DFT results

Formula; Symmetry; System; experimental value; Theory; Volume [Å³/atom]
Al2TaNbO8; Cm, No. 8; -; -; MACE-MPA-0 (machine-learned potential); 12.2
Ruddlesden-Popper Ba2SnO4; I4/mmm, No. 139; (110) plane strained biaxially by -1.5%; unstrained Ba2SnO4 (I4/mmm): volume = 16.17 Å³/atom (diffraction); BLYP; 17.6
ordered Cd0.5Hg0.5S; P4/mmm, No. 123; -; -; MACE-MPA-0 (machine-learned potential); 21.5
cubic perovskite BaTiO3; -; -; volume = 12.86 Å³/atom (diffraction); DFT-PBE; 13.1
18R-ZnS; -; -; ZnS (10-layer polytype, P63mc): volume = 19.76 Å³/atom (diffraction); DFT (LDA); 18.9
InScAl2N4; P3m1; at 3 GPa; -; PET-OMat-S (machine-learned potential); 12.7
greenockite (CdS); -; (0001) plane strained biaxially by +1.2%; unstrained CdS (P63mc): volume = 25.12 Å³/atom (diffraction); DFT-PBEsol; 25.1
ZrCuAl2; P4/nmm, No. 129; -; -; PET-OMat-S (machine-learned potential); 16.7
In6SbAs5; P3m1, No. 156; -; -; DFT-PBE; 31.0
CaSnO2S; P4/mmm, No. 123; -; -; DFT-PBEsol; 16.8
CuAuO2; R-3m, No. 166; -; -; DFT-r2SCAN; 14.2
ZrSi3O8; Cmmm, No. 65; -; -; rigid-ion Morse (force field); 9.4